Simulation summary

[PET-OMat-S (machine-learned potential)] Mn3FePt4 in P4/mmm (remark: not the ground state): cell volume per atom = 14.7 Å³/atom
[LDA] Ca2Au2AsSb in P3m1, +1% biaxial strain in the (0001) plane: electronic density of states near the Fermi level (within about 0.2 eV) = 0.101 states/eV per atom
[LDA] Co2Pt2GeSi3 in Pm: cell volume per atom = 13.2 Å³/atom
[HSE06+D3] paraelectric thiourea (CH4N2S), uniaxial strain ε = -1.2% along [001] (remark: doubtful: the cell may not be fully relaxed): cell parameter along the c axis = 5.416 Å, average lateral strain = 0.513 %; vs measured: CH4N2S (Pnma): a = 7.657, b = 8.588, c = 5.485 Å (diffraction, on the paper's own axes)
[HSE06] Pt3ZrGe2Si2 in Pm (remark: doubtful: it includes the strain energy of another functional's geometry): E_form = -0.64 eV/atom
[PBEsol+DMFT] TiHfAsP in P6_3mc: largest paramagnetic-state d-shell local moment at long times = 0.109 μ_B, largest unscreened (instantaneous) d-shell local moment = 1.613 μ_B, m*/m_band = 1.121
[r2SCAN] TaCsBr3 in P6_3/mmc, at the lattice parameters of CsTaCl3: calculated energy gap = 0.00 eV
[HSE06] YPb2SbO6 in Fm-3m: E_form = -1.88 eV/atom
[PBEsol] In3Cs3As2 in R-3m: E_form = -0.14 eV/atom
[r2SCAN] Rh3Ru5 in P2/m: electronic density of states near the Fermi level (within about 0.2 eV) = 0.956 states/eV per atom
[HSE03] δ-WN, sheared by +2.25% between the [0001] and [1-100] axes: calculated energy gap = 0.00 eV
[LDA] Sc4GeTe3 in Pm-3m, +2% biaxial strain in the (001) plane: cell volume per atom = 23.5 Å³/atom
[PBEsol] InF3 in R-3c, +0.75% (0001) biaxial strain: lowest optical phonon frequency at Γ (imaginary shown as negative) = 106.9 1/cm, mean high-frequency relative permittivity = 2.331, n_avg (long-wavelength limit, mean over directions) = 1.527, ne − no = 0.014; vs measured: unstrained InF3 (R-3c): refractive index = 1.453 (at 589 nm, only one index listed)
[r2SCAN] inverse perovskite Sr3GeO in Pnma, uniaxial strain ε = +1.2% along [010]: calculated Eg (direct) = 0.598 eV
[r2SCAN] Mn2P in I4/mcm: electronic density of states near the Fermi level (within about 0.4 eV) = 1.113 states/eV per atom
[TM] Ga2In3As3Sb2 in Imm2, uniaxial strain ε = -1.5% along [010]: cell volume per atom = 28.0 Å³/atom